Simulation summary

PET-MAD-S 1.6 (machine-learned potential) run on rhombohedral B2PSb (R3m) finished: V/N = 14.7 Å³ per atom
DFT-PBE run on rhombohedral InGaSbAs (R3m) finished: V/N = 30.0 Å³ per atom
DFT-PBEsol run on cubic IrSi (Pm-3m), at p = 1.5 GPa finished: V/N = 13.2 Å³ per atom; vs measured: IrSi (Pnma) at ambient pressure: volume = 13.99 Å³/atom (diffraction)
LAK run on PbTiO2S (Pmm2), at 6 GPa finished: V/N = 15.7 Å³ per atom
DFT-PBEsol run on rhombohedral Al2CS (R3m), (0001) biaxial strain, ε = -2.4% finished: V/N = 14.9 Å³ per atom
DFT-PBEsol run on monoclinic Y2Ga3AlN6 (Cm) finished: V/N = 13.0 Å³ per atom
DFT-PBE run on Se (Pm-3m), +1.2% biaxial strain in the (001) plane finished: V/N = 23.1 Å³ per atom; vs measured: unstrained Se (P21/c): volume = 29.25 Å³/atom (150 K, diffraction)
DFT-PBE run on Tb3Cr11C4 (Cmmm) finished: V/N = 12.6 Å³ per atom
PBEsol+D3 run on tetragonal LuBi2O4Cl (P4/mmm), (001) biaxial strain, ε = -1.5% finished: V/N = 15.4 Å³ per atom; vs measured: unstrained LuBi2O4Cl (P4/mmm): volume = 16.18 Å³/atom (diffraction)
DFT-PBEsol run on Pb2ZrTiO6 (Pmm2), +4.5% biaxial strain in the (001) plane finished: V/N = 13.8 Å³ per atom
DFT-PBE run on monoclinic Sr6Ru2ZnO12 (C2/m) finished: V/N = 14.1 Å³ per atom
PET-OMat-S (machine-learned potential) run on B1 NaBr finished: V/N = 27.5 Å³ per atom; vs measured: volume = 26.64 Å³/atom (diffraction)